Computed values

Task: estimate the AM05 result for CSiTiV (space group P$\bar{3}$m1, No. 164) (-2.4% [0001] uniaxial strain).
Answer: N(E) within ~0.2 eV of E$_F$ 0.421 states/eV per atom, energy relative to the unstrained structure 6.076 meV atom⁻¹ and uniaxial stress σ (positive in tension) -7.001 GPa

Q: What does TM give for PdPt$_7$ (space group Fm$\bar{3}$m, No. 225) ((001) plane strained biaxially by +0.75%)?
A: The N(E) within ~0.2 eV of E$_F$ is 1.847 states/eV per atom, the energy relative to the unstrained structure is 1.283 meV atom⁻¹ and the average of the two in-plane principal stresses (tension taken as positive) is 1.758 GPa.

Q: What does LAK give for LaNi$_2$Ru$_3$ (space group P6/mmm, No. 191)?
A: The N(E) within ~0.2 eV of E$_F$ is 1.107 states/eV per atom.

Task: estimate the DFT-LDA result for Heusler AlFe$_2$V ((001) plane strained biaxially by -0.5%).
Answer: N(E) within ~0.2 eV of E$_F$ 0.117 states/eV per atom, energy relative to the unstrained structure 0.902 meV atom⁻¹ and average of the two in-plane principal stresses (tension taken as positive) -2.674 GPa

Q: What does rev-vdW-DF2 give for NbCr2Se5S (space group Cm) (+1% uniaxial strain along [010], other dimensions held)?
A: The N(E) within ~0.2 eV of E$_F$ is 0.448 states/eV per atom, the spin polarisation of the electronic states near the Fermi level is 30.35 %, the highest spin magnetic moment among all atomic sites is 2.512 Bohr magnetons, the energy relative to the unstrained structure is 0.529 meV atom⁻¹ and the uniaxial stress σ (positive in tension) is 1.116 GPa.

Q: What does DFT-LDA give for TiNi2Si6 (space group P-3m1) (-2% biaxial strain in the (0001) plane)?
A: The N(E) within ~0.2 eV of E$_F$ is 0.389 states/eV per atom.

Q: What does WC give for Ir$_6$TiV (space group P$\bar{6}$m2, No. 187)?
A: The N(E) within ~0.2 eV of E$_F$ is 0.614 states/eV per atom.

As measured, Mn3Si (Fm-3m) has an ordered moment of 1.72 μB (single crystal, for Mn, single-crystal neutron diffraction).
Q: What does DFT (PBEsol) give for Heusler-type trimanganese silicide (remark: doubtful)?
A: The N(E) within ~0.2 eV of E$_F$ is 0.985 states/eV per atom, the average v$_F$ is 1.806 10⁵ m/s, the spin polarisation of the electronic states near the Fermi level is 73.37 %, the highest spin magnetic moment among all atomic sites is 2.239 Bohr magnetons, the magnetocrystalline anisotropy energy (MAE, easy axis positive) is 0.000 meV atom⁻¹ and the magnetocrystalline anisotropy constant K (K > 0 for an easy axis) is 0.000 MJ/m³.

Task: estimate the HSE06 hybrid DFT result for HfPt$_3$ (space group Pm$\bar{3}$m, No. 221) (lattice parameters set to CrPt$_3$ values).
Answer: N(E) within ~0.2 eV of E$_F$ 0.043 states/eV per atom, polycrystalline shear modulus in the Voigt-Reuss-Hill approximation 168.1 GPa, polycrystalline Young's modulus (Hill) 437.2 GPa, C$_{11}$ 530.9 GPa, C$_{12}$ 282.7 GPa and C$_{44}$ 205.9 GPa

Q: What does HSE06 hybrid DFT give for CuP$_2$Zr (space group P4/nmm, No. 129) (at 3 GPa)?
A: The N(E) within ~0.2 eV of E$_F$ is 0.258 states/eV per atom.

Task: estimate the DFT-LDA result for Fe$_3$IrSc$_2$ (space group R$\bar{3}$m, No. 166) (↑↑ spin arrangement).
Answer: N(E) within ~0.2 eV of E$_F$ 0.967 states/eV per atom, spin polarisation of the electronic states near the Fermi level -8.13 % and highest spin magnetic moment among all atomic sites 1.645 Bohr magnetons

Task: estimate the r²SCAN+rVV10 result for CCdCr$_2$ (space group R3m, No. 160) (lattice parameters set to Cr$_2$AlC values).
Answer: N(E) within ~0.2 eV of E$_F$ 0.910 states/eV per atom and average v$_F$ 2.376 10⁵ m/s

Task: estimate the optB88-vdW result for Sc3Hf2N4 (space group R-3m) (+1% uniaxial strain along [0001]).
Answer: N(E) within ~0.2 eV of E$_F$ 0.332 states/eV per atom

Task: estimate the DFT (PBEsol) result for Cr$_2$Ge$_2$Th (space group I4/mmm, No. 139).
Answer: N(E) within ~0.2 eV of E$_F$ 0.691 states/eV per atom and highest spin magnetic moment among all atomic sites 2.318 Bohr magnetons

Q: What does SG4 give for TaPt2S3Se3 (space group Cm)?
A: The N(E) within ~0.2 eV of E$_F$ is 0.496 states/eV per atom.

Task: estimate the TM result for Pb$_2$Se$_3$ (space group R$\bar{3}$c, No. 167) ((0001) plane strained biaxially by +1%).
Answer: N(E) within ~0.2 eV of E$_F$ 0.844 states/eV per atom

Task: estimate the DFT (PBEsol) result for Sn2SiGe2 (space group R3m) (+2.4% biaxial strain in the (0001) plane, other dimensions held).
Answer: N(E) within ~0.2 eV of E$_F$ 0.098 states/eV per atom, energy relative to the unstrained structure 11.44 meV atom⁻¹ and average of the two in-plane principal stresses (tension taken as positive) 2.835 GPa

Q: What does TM give for AlB2-type vanadium diboride (space group P6/mmm, No. 191)?
A: The N(E) within ~0.2 eV of E$_F$ is 0.395 states/eV per atom and the average v$_F$ is 5.059 10⁵ m/s.

Task: estimate the WC result for FeGaV$_2$ (space group Ama2, No. 40).
Answer: N(E) within ~0.2 eV of E$_F$ 0.647 states/eV per atom

Task: estimate the DFT-LDA result for Sb2GaPAs2 (space group Imm2) (on the lattice of In2GaPAs2).
Answer: N(E) within ~0.2 eV of E$_F$ 0.543 states/eV per atom

Task: estimate the r²SCAN-L result for HfFe2 (space group Fd-3m).
Answer: N(E) within ~0.2 eV of E$_F$ 0.592 states/eV per atom, spin polarisation of the electronic states near the Fermi level 2.95 % and highest spin magnetic moment among all atomic sites 2.064 Bohr magnetons

Q: What does LAK give for carbon disulphide (space group P$\bar{3}$m1, No. 164)?
A: The N(E) within ~0.2 eV of E$_F$ is 0.352 states/eV per atom and the average v$_F$ is 7.362 10⁵ m/s.

Q: What does DFT-LDA give for Rh2Pd (space group P-3m1)?
A: The N(E) within ~0.2 eV of E$_F$ is 1.633 states/eV per atom and the average v$_F$ is 3.581 10⁵ m/s.

Task: estimate the rVV10 result for BiCuSn (space group R$\bar{3}$m, No. 166) (lattice parameters set to NiSnBi values).
Answer: N(E) within ~0.2 eV of E$_F$ 0.442 states/eV per atom

Q: What does r2SCAN meta-GGA give for Zr3Pd5 (space group P4/mmm) (+1.5% uniaxial strain along [110])?
A: The N(E) within ~0.2 eV of E$_F$ is 0.497 states/eV per atom, the energy relative to the unstrained structure is 2.480 meV atom⁻¹ and the uniaxial stress σ (positive in tension) is 3.050 GPa.

Task: estimate the LAK result for zirconium monotelluride (space group P$\bar{6}$m2, No. 187) (-1.2% [11$\bar{2}$0] uniaxial strain).
Answer: N(E) within ~0.2 eV of E$_F$ 0.132 states/eV per atom

Task: estimate the r2SCAN meta-GGA result for MgSSeZn (space group P2/m, No. 10).
Answer: N(E) within ~0.2 eV of E$_F$ 0.128 states/eV per atom

Task: estimate the MVS result for Ag3Cu4 (space group I4/mmm) (-3% biaxial strain in the (001) plane, other dimensions held).
Answer: N(E) within ~0.2 eV of E$_F$ 0.276 states/eV per atom

Q: What does r2SCAN meta-GGA give for S$_6$Ta$_3$W (space group R3, No. 146) (+1.6% [11$\bar{2}$0] uniaxial strain)?
A: The N(E) within ~0.2 eV of E$_F$ is 0.509 states/eV per atom, the energy relative to the unstrained structure is -1.262 meV atom⁻¹ and the uniaxial stress σ (positive in tension) is -0.706 GPa.

Q: What does DFT-LDA give for Mo$_2$NbW (space group Fm$\bar{3}$m, No. 225)?
A: The N(E) within ~0.2 eV of E$_F$ is 0.505 states/eV per atom and the average v$_F$ is 6.892 10⁵ m/s.

Q: What does r2SCAN meta-GGA give for Ca$_2$Ir$_3$Pb (space group R$\bar{3}$m, No. 166)?
A: The N(E) within ~0.2 eV of E$_F$ is 0.833 states/eV per atom.

Task: estimate the AM05 result for MnNi$_7$ (space group Im$\bar{3}$m, No. 229) (lattice parameters set to MnFe$_7$ values).
Answer: N(E) within ~0.2 eV of E$_F$ 1.546 states/eV per atom, spin polarisation of the electronic states near the Fermi level -49.69 % and highest spin magnetic moment among all atomic sites 3.259 Bohr magnetons